First-principles data

## dicalcium ferrite (Ca2Fe2O5) (space group Pnma, No. 62)
HSE06 results
formation energy per atom: -2.37 eV/atom
experiment: formation enthalpy = -511.3 kcal/mol (298 K)

## cubic scandium fluoride
PBEsol results
static dielectric constant ε_0: 8.3

## bismuth zinc oxyborate (Bi2ZnB2O7) (space group Pba2, No. 32)
PBE results
formation energy per atom: -1.78 eV/atom

## sillenite Bi12GeO20, r2SCAN-optimized structure
B3LYP results
theoretical smallest direct band-gap energy E_g,dir: 4.41 eV

## CaSnSiO5 (space group C2/c)
HSEsol results
electronic dielectric constant: 3.12

## stibiocolumbite (NbSbO4)
r²SCAN+D3 results
mean atomic volume: 13.4 A^3/atom
experiment: volume = 13.47 Å³/atom (diffraction)

## Fe2Mo3O8 (space group P63mc)
revTPSS results
mean atomic volume: 11.0 A^3/atom
experiment: volume = 11.16 Å³/atom (diffraction)

## silver dimolybdate (Ag2Mo2O7) (space group P-1, No. 2)
HSE06 results
remark: it relaxed far from the starting structure
theoretical smallest direct band-gap energy E_g,dir: 3.46 eV
experiment: smallest direct gap = 2.71 eV (diffuse reflectance)

## orthorhombic gadolinium manganite
revPBE+D3 results
mean atomic volume: 11.4 A^3/atom
experiment: volume = 11.59 Å³/atom (diffraction)

## B1 lead sulfide
r²SCAN+D3 results
static dielectric constant ε_0: 212.0
experiment: static permittivity = 169 (298 K)

## B1 niobium carbide
r²SCAN+rVV10 results
total magnetic moment per atom: 0.00 μ_B/atom

## andradite (Fe2Ca3Si3O12)
rVV10 results
length of lattice vector a: 12.184 Å
experiment: a = 12.048 Å (andradite, synthetic end member)

## cesium antimony bromide (Cs3Sb2Br9) (space group P-3m1, No. 164)
r²SCAN+rVV10, corrected for spin-orbit coupling results
formation energy per atom: -1.34 eV/atom

## defect chalcopyrite In2HgTe4, at the r2SCAN+rVV10 geometry
LC-ωPBE results
theoretical smallest direct band-gap energy E_g,dir: 5.46 eV
experiment: band gap = 0.86 eV (defect chalcopyrite, 298 K, structure assignment uncertain)

## FeSi-type osmium monosilicide
rev-vdW-DF2 results
mean atomic volume: 13.7 A^3/atom
experiment: volume = 13.22 Å³/atom (diffraction)

## monoclinic WO2 (space group P21/c)
PBE0 results
total magnetic moment per atom: 0.00 μ_B/atom